formula  space group  theory  volume [Å³/atom]  experiment
Ta2AgF12  P-1  rev-vdW-DF2  14.7  volume = 14.84 Å³/atom (diffraction)
IrRh2CoAl4  R-3m, no. 166  r2SCAN  12.8  -
Na5LiAs2  C2/m  PET-MAD-S 1.6 (machine-learned potential)  23.6  -
Ga4BiSb3  P-43m  LDA  28.9  -